rev-vdW-DF2 run on tetragonal diiron arsenide (P4/nmm, no. 129) finished: lattice constant a = 3.597 Å, lattice constant c = 5.816 Å [measured: a = 3.634, c = 5.985 Å (Cu2Sb type)]
optB88-vdW run on normal spinel magnesium aluminum oxide finished: longitudinal speed of sound = 9.58 km/s, transverse speed of sound = 5.36 km/s, Debye temperature = 822 K [measured: longitudinal speed of sound 9.95 km/s (300 K, isotropic average from single-crystal moduli), transverse speed of sound 5.471 km/s (spinel, single crystal, 298 K, Hill average from single-crystal elastic constants, ultrasonic pulse), Debye temperature 850 K (spinel, single crystal)]
vdW-DF3-opt2 run on SrHfO3 (Pnma) finished: lattice constant a = 5.801 Å, lattice constant b = 8.163 Å, lattice constant c = 5.765 Å [measured: a = 4.069 Å (perovskite, on the paper's own axes)]
HSE run on B2 ScAl (Pm-3m, no. 221) finished: formation energy = -0.47 eV per atom
GGA-PBE run on CdI2-type cobalt diiodide finished: volume = 32.2 Å³ per atom
r²SCAN run on α-sodium molybdate finished: volume = 13.2 Å³ per atom [measured: volume 13.50 Å³/atom (298 K, diffraction)]
vdW-DF3-opt2 run on rutile FeF2 (P42/mnm) finished: elastic constant C33 = 171 GPa, elastic constant C44 = 33.6 GPa, elastic constant C66 = 75.4 GPa [measured: C33 184 GPa (1.5 K)]
BEEF-vdW run on monoclinic cadmium tetraphosphide (P21/c, no. 14) finished: lattice constant a = 5.360 Å, lattice constant b = 5.218 Å, lattice constant c = 7.732 Å, cell angle β = 99.37 degrees [measured: a = 5.27, b = 5.19, c = 7.66 Å (X-ray diffraction, on the paper's own axes)]
MS2 run on monoclinic Pb2NbO2(SeO3)2Cl (P21, no. 4) finished: lattice constant a = 8.661 Å, lattice constant b = 5.415 Å, lattice constant c = 10.785 Å, cell angle β = 112.45 degrees
MACE-MPA-0 (a learned potential that was trained on PBE), at its own relaxed structure and not DFT's run on fluorite terbium dioxide (Fm-3m, no. 225) (remark: in space group I4/mmm) finished: formation energy = -2.67 eV per atom [measured: formation enthalpy -971.4 kJ/mol (powder, solution calorimetry on a series of terbium oxides)]
HSEsol run on benitoite-type BaTiSi3O9 finished: elastic constant C33 = 235 GPa, elastic constant C44 = 61.8 GPa, elastic constant C66 = 65.2 GPa
GGA-PBEsol run on CrB-type YSi (Cmcm) finished: lattice constant a = 4.237 Å, lattice constant b = 10.460 Å [measured: a = 4.26, b = 10.53, c = 3.83 Å (orthorhombic Cmcm, 300 K, powder XRD, on the paper's own axes)]
MS2 run on pseudobrookite magnesium dititanate finished: isotropic shear modulus = 77.8 GPa, isotropic Young's modulus = 204 GPa, isotropic Poisson's ratio = 0.308, elastic constant C11 = 326 GPa, elastic constant C12 = 156 GPa, elastic constant C13 = 112 GPa [measured: Young's modulus 241 GPa (polycrystal)]
rev-vdW-DF2 run on orthorhombic strontium bismuth niobate finished: formation energy = -2.46 eV per atom
GGA-PBEsol run on cubic gadolinium mononitride (Fm-3m, no. 225) finished: lattice constant a = 4.925 Å [measured: a = 4.98 Å (rocksalt)]
GGA-PBE run on tetragonal spinel LiZnNbO4 (P4322) finished: electronic permittivity = 4.52
GGA-PBE run on orthorhombic NaSc(SeO3)2 (Pnma, no. 62) finished: lattice constant b = 5.561 Å, lattice constant c = 8.327 Å [measured: a = 12.807, b = 5.465, c = 8.141 Å (298 K, diffraction, on the paper's own axes)]
r2SCAN+D3 run on tetragonal Zr2Co (I4/mcm, no. 140) finished: spin moment of Zr = 0.00 μB, spin moment of Co = 0.78 μB
PET-MAD, Reuss's bound at 300 K, on a structure that the potential relaxed and DFT didn't run on zinc-blende beryllium telluride finished: bulk modulus = 53 GPa [measured: bulk modulus 66.8 GPa]
r2SCAN-L run on cubic SmRh2 (Fd-3m, no. 227) finished: formation energy = -0.71 eV per atom [measured: formation enthalpy -197 kJ/mol (by direct synthesis calorimetry)]
AM05 run on orthorhombic Fe7C3 (Pnma, no. 62) finished: spin moment of Fe = 1.71 μB
vdW-DF3-opt2 run on γ-TiAl (P4/mmm) finished: bulk modulus = 118 GPa [measured: TiAl (γ, P4/mmm): bulk modulus 110 GPa (298 K)]
BEEF-vdW run on Heusler Ni2HfAl finished: spin moment of Ni = 0.00 μB
optB88-vdW run on monoclinic Tl2CeP2S7 (P21/c, no. 14) finished: spin moment of Ce = 0.96 μB